{"formula": "monoclinic BiNaO2", "sg": "C2/c, No. 15", "case": "+0.75% uniaxial strain along [001]", "xc": "PBE", "lattice constant a [Å]": 7.356, "lattice constant b [Å]": 7.286, "lattice constant c [Å]": 6.027, "density [g/cm³]": 6.800, "mean distance to the nearest neighbour [Å]": 2.223, "shortest distance from Bi to its first shell of neighbours [Å]": 2.141, "measured": "BiNaO2 (C2/c): a = 7.392, b = 7.255, c = 5.882 Å (diffraction, on the paper's own axes)"}
{"formula": "BaAl2SnO6", "sg": "R32", "case": "at 7.5 GPa", "xc": "PBEsol", "change in volume [%]": -4.246}